First-principles data

formula, space group, observed, functional, result
Al1 O3 Ta1, "Cm, monoclinic", -, r2SCANh, calculated minimum direct band gap 2.73 eV; calculated SOC-corrected band gap 2.42 eV; crystal density 8.16 g/cm³; energy relative to the most stable decomposition products 72 meV/atom
aktashite (Cu₆Hg₃As₄S₁₂), -, "density 5.5 g/cm³ (aktashite, experimental density)", hybrid DFT (HSE06), calculated minimum direct band gap 1.30 eV; calculated SOC-corrected band gap 1.30 eV; crystal density 5.33 g/cm³; energy relative to the most stable decomposition products -5 meV/atom
Ge4 O9 Ra1, "Pna2₁, orthorhombic", -, hybrid DFT (HSE06), calculated minimum direct band gap 4.96 eV; calculated SOC-corrected band gap 4.91 eV
Bi2 Mg1 O4, "P2₁/c, monoclinic", -, r2SCAN+rVV10, calculated minimum direct band gap 3.02 eV
Be1 Ge1 N4 Si1 Zn1, "Pmn2₁, orthorhombic", -, hybrid DFT (HSE06), calculated minimum direct band gap 4.67 eV; crystal density 4.96 g/cm³; energy relative to the most stable decomposition products 47 meV/atom
Ag1 B3 O5, "P2₁2₁2₁, orthorhombic", -, hybrid DFT (HSE06), calculated minimum direct band gap 4.96 eV; calculated SOC-corrected band gap 4.87 eV; crystal density 3.43 g/cm³; energy relative to the most stable decomposition products 11 meV/atom
Ba2Bi2O5, Pnma, -, hybrid DFT (HSE06), calculated minimum direct band gap 3.23 eV; calculated SOC-corrected band gap 3.22 eV
Al2 Ba7 Se9, "P312, trigonal", -, hybrid DFT (HSE06), calculated minimum direct band gap 2.31 eV; calculated SOC-corrected band gap 2.22 eV
Ag3RhF6, C2/m, -, hybrid DFT (HSE06), calculated minimum direct band gap 2.68 eV
Al3 S2 Te1, "Cm, monoclinic", -, HSEsol, calculated minimum direct band gap 2.24 eV; calculated SOC-corrected band gap 2.16 eV; crystal density 2.96 g/cm³; energy relative to the most stable decomposition products 43 meV/atom
KTaO3, Pm-3m, "smallest direct gap 4.35 eV (single crystal, spectroscopic ellipsometry)", DFT (PBEsol), calculated minimum direct band gap 2.74 eV
Ga1 Ge2 Sb1, "I4̄2d, tetragonal", -, hybrid DFT (HSE06), calculated minimum direct band gap 0.41 eV; calculated SOC-corrected band gap 0.27 eV
Li1 Nb2 O4 Rb1, "P3̄m1, trigonal", -, hybrid DFT (HSE06), calculated minimum direct band gap 2.27 eV
Na2 S1 Se1, "P3̄m1, trigonal", -, hybrid DFT (HSE06), calculated minimum direct band gap 1.79 eV; calculated SOC-corrected band gap 1.69 eV
lithium fluoride, "Pnma, orthorhombic", "LiF (Fm-3m): band gap 14.2 eV (single crystal, direct)", hybrid DFT (HSE06), calculated minimum direct band gap 9.93 eV
LiCu3HfS4, P-43m, -, hybrid DFT (HSE06), calculated minimum direct band gap 3.26 eV; calculated SOC-corrected band gap 3.13 eV
Hf1 Mg1 N3 Sc1, "C2/m, monoclinic", -, hybrid DFT (HSE06), calculated minimum direct band gap 2.42 eV; calculated SOC-corrected band gap 1.60 eV
Cu2 Li1 P1 S4, "Pmn2₁, orthorhombic", -, hybrid DFT (HSE06), calculated minimum direct band gap 2.37 eV
MnGe2O6, P42/mnm, -, hybrid DFT (HSE06), calculated minimum direct band gap 3.20 eV; calculated SOC-corrected band gap 3.00 eV
Bi2 S9 Si3, "P6₃/m, hexagonal", -, HSE06+D3, calculated minimum direct band gap 2.77 eV; calculated SOC-corrected band gap 2.44 eV; crystal density 3.79 g/cm³; energy relative to the most stable decomposition products 152 meV/atom
tantalum dioxyfluoride, "P4/mbm, tetragonal", "TaO2F (perovskite-type with empty A site, Pm-3m): band gap 4.1 eV (powder, diffuse reflectance)", hybrid DFT (HSE06), calculated minimum direct band gap 4.84 eV
F1 Nb3 O12 P2, "P2₁/c, monoclinic", -, hybrid DFT (HSE06), calculated minimum direct band gap 3.94 eV; calculated SOC-corrected band gap 3.94 eV
lutetium sulfide, "R3̄m, rhombohedral", Lu2S3 (R-3c): band gap 3.2 eV, hybrid DFT (HSE06), calculated minimum direct band gap 3.60 eV; calculated SOC-corrected band gap 2.98 eV
Cs1 Cu3 O8 Rb2 V2, "R3̄m, rhombohedral", -, DFT (r2SCAN), calculated minimum direct band gap 2.31 eV